First-principles data

When ReZr2S2Se4 (P3m1) is calculated with rev-vdW-DF2, the density of states within about 0.2 eV of the Fermi level is 0.369 states/eV per atom.
When Ca2BO3F (R-3c) is calculated with PET-OMat-S (machine-learned potential), the lowest optical phonon at the zone centre (negative if imaginary) is 23.04 cm⁻¹.
We ran optB88-vdW on Zr2TiS6 (P-31c) (remark: doubtful: it includes the strain energy of another functional's geometry) and found that its energy relative to the P-31m order with 67% unlike pairs is -0.119 meV/atom.
When Ni4Ag5 (I4/mmm) (fixed Ni4Cu5 cell) is calculated with r²SCAN, the mean distance to the nearest neighbour is 2.357 Å and the mean distance from the Ag site to its 12 nearest neighbours is 2.525 Å.
We ran r2SCAN+D3(BJ) on Li2TeCl6 (P-31m) (P-31m configuration, 67% heteroatomic pairs) and found that its lattice constant a is 6.356 Å, its lattice constant c is 5.855 Å, its density is 2.871 g/cm³ and its mean distance to the nearest neighbour is 2.546 Å.
We ran HSE on MnPdP (Pmmn) (spin-parallel state) and found that its magnetic moment is 0.78 μB per atom.
We ran r²SCAN on silicon(IV) selenide (SiSe2) (P21/c) (fixed SiS2 cell) and found that its hole mass (harmonic mean over directions) is 0.848 m_e.
When Ge4STe3 (R3m) (under biaxial strain of +0.5% in the (0001) plane) is calculated with r²SCAN, the energy relative to the unstrained cell is 0.269 meV/atom and the mean in-plane stress, positive in tension is 0.333 GPa.
We ran Stillinger-Weber (force field) on Zn8S5Se2Te (P3m1) (under biaxial strain of -0.75% in the (0001) plane) and found that its volume is 21.7 Å³ per atom.
When Zn2AuAl (P4/mmm) is calculated with MACE-MPA-0 (machine-learned potential) (remark: without LO-TO splitting), the highest zone-center phonon is 203 cm⁻¹.
When Al5PSb4 (R3m) is calculated with HSE, the electron effective mass is 0.18 electron masses.
We ran LDA on Ti2RhAl5 (C2/m) and found that its density of states within about 0.2 eV of the Fermi level is 0.584 states/eV per atom.
When LaAlP2O6 (R-3m) (at p = 5 GPa) is calculated with MACE-MPA-0+D3(BJ) (machine-learned potential), the volume is 11.2 Å³ per atom.
When CuCNS (P63mc) is calculated with GGA-PBEsol, the volume is 16.6 Å³ per atom. Experiment gives CuCNS (Pbca) a volume of 16.53 Å³/atom (diffraction).
When IrRh6In (P4/mmm) is calculated with PET-OMAD-S (machine-learned potential), the lowest optical phonon at the zone centre (negative if imaginary) is 105.0 cm⁻¹.
We ran HSE on TiMo2Al2 (P4/mbm) and found that its elastic constant C33 is 350.5 GPa, its elastic constant C44 is 132.5 GPa, its Poisson's ratio (Hill average) is 0.220, its longitudinal speed of sound in a polycrystal is 7.425 km/s, its transverse speed of sound in a polycrystal is 4.449 km/s and its elastic Debye temperature is 590.7 K.
We ran LDA on Rb2VF4 (I4/mmm) (spins parallel) and found that its magnetic moment is 0.43 μB per atom.
We ran rev-vdW-DF2 on TiPt2S5Se (P3m1) (under biaxial strain of +2% in the (0001) plane) and found that its density of states within about 0.2 eV of the Fermi level is 0.185 states/eV per atom, its energy relative to the unstrained cell is 7.988 meV/atom and its mean in-plane stress, positive in tension is 3.442 GPa.
When C14H10N2 (P21/c) is calculated with HSE06+D3(BJ) (remark: doubtful: it includes the strain energy of another functional's geometry), the formation energy is -0.01 eV per atom.
We ran PET-OMAD-S (machine-learned potential) on GeSn11 (P31m) and found that its bulk modulus is 41 GPa.
When TiPtSi (Pnma) is calculated with PET-OMat-S (machine-learned potential), the bulk modulus is 184 GPa.
We ran LDA on NbMoCo6 (P-6m2) and found that its calculated band gap is 0.00 eV.
We ran rev-vdW-DF2 on indium sesquitelluride (In2Te3) (Cmc21) (under biaxial strain of +1% in the (001) plane) and found that its energy relative to the unstrained cell is 1.103 meV/atom and its mean in-plane stress, positive in tension is 0.512 GPa.
When W2NiPt (I4/mmm) is calculated with HSE (remark: doubtful: it includes the strain energy of another functional's geometry), the formation energy is 0.04 eV per atom.